Computed values

* Ti3Al (P63/mmc), -2.4% biaxial strain in the (10-10) plane: PBEsol volume per atom 15.7 Å³ per atom; vs measured: unstrained Ti3Al (P63/mmc): volume 16.72 Å³/atom (300 K, diffraction)
* K2AcBiTe4 (#10): HSE06 volume per atom 39.5 Å³ per atom
* InTeCl (indium telluride chloride) (#12): r²SCAN+rVV10 volume per atom 34.4 Å³ per atom
* TiPdAu (#107), -1% uniaxial strain along [110]: r2SCAN volume per atom 15.9 Å³ per atom